DFT results

Crystal & Space group & Case & Theory & Remark & Mean atomic volume [Å³ per atom] & observed \\
\hline
TaTiSi2C4 & P3m1 & - & SG4 & - & 11.9 & - \\
Mg3Zn2S2SeTe2 & Cm & - & r2SCAN & - & 25.7 & - \\
CsK$_{2}$I$_{3}$ (cesium potassium iodide) & P-3m1 & - & r2SCAN & - & 49.1 & - \\
MoNi & P21/m & - & HSE06 & - & 12.7 & - \\
intermetallic SrPdSn$_{3}$ & Fmm2 & - & HISS & - & 26.0 & SrPdSn3 (I4mm): volume = 25.77 Å³/atom (diffraction) \\
MgCdSe$_{2}$ (magnesium cadmium selenide) & P-4m2 & - & vdW-DF-C09 & - & 27.6 & - \\
WB$_{2}$ (tungsten diboride) & R-3m & - & WC & - & 9.1 & WB2 (P6/mmm): volume = 8.03 Å³/atom (diffraction) \\
AlInGa4P2As4 & C222 & - & BEEF-vdW & - & 23.8 & - \\
CdInGaSe$_{2}$Te$_{2}$ & C2 & +1.2% axial strain in the [001] direction & MACE-MPA-0 (machine-learned potential) & - & 32.6 & - \\
CaLaSi2 & Amm2 & - & SCAN & - & 24.6 & - \\
intermetallic Pd$_{4}$Ag$_{3}$ & I4/mmm & - & PBEsol & - & 15.4 & - \\
Cd5Se4Te & R3m & - & HSE06 & - & 30.2 & - \\
intermetallic Ca$_{3}$La$_{2}$ & R-3m & - & SOGGA & - & 37.9 & - \\
SnHfSi$_{2}$O$_{8}$ & Cmmm & - & r2SCAN & - & 10.0 & - \\
vacancy-ordered double perovskite cesium zirconium bromide & - & - & r²SCAN+rVV10 & - & 35.0 & - \\
ZrAlC2 & P4/mmm & - & r2SCAN & - & 11.7 & - \\
Ge$_{5}$C & P2$_{1}$ & +3% axial strain in the [010] direction & PET-MAD-S 1.6 (machine-learned potential) & - & 17.4 & - \\
AgCuAl2 & R3m & - & HSE06 & - & 15.3 & - \\
BaPtSnGe2 & Fmm2 & - & PET-OMAD-S (machine-learned potential) & - & 22.9 & - \\
intermetallic La$_{2}$PdZn & Amm2 & - & PBEsol & - & 25.3 & - \\
intermetallic YTiInAl & P4mm & - & HSE06 & not the ground state & 21.5 & - \\
intermetallic Zr$_{5}$Cd & P4/mmm & - & PET-MAD-S 1.6 (machine-learned potential) & - & 22.8 & - \\
TeSe$_{2}$ & C2 & at 2 GPa & r²SCAN+rVV10 & - & 26.5 & - \\
SnCd$_{3}$SSe$_{3}$ & R3m & - & LDA & - & 22.1 & - \\